formula & space group & case & functional & remark & average volume per atom [Å3/atom] & observed \\
\hline
Pd6Si2Ge & P-6 & - & DFT-PBEsol & - & 14.2 & - \\
NaBaTiBiO6 & F-43m & +2% uniaxial strain along [001] & DFT-PBE & - & 13.9 & - \\
NaCrSe2 & C2/m & - & DFT-PBE & not the ground state & 21.0 & NaCrSe2 (R-3m): volume = 20.34 Å³/atom (4 K, diffraction) \\
Ga4PN3 & P-43m & - & SevenNet-0 (machine-learned potential) & - & 14.1 & - \\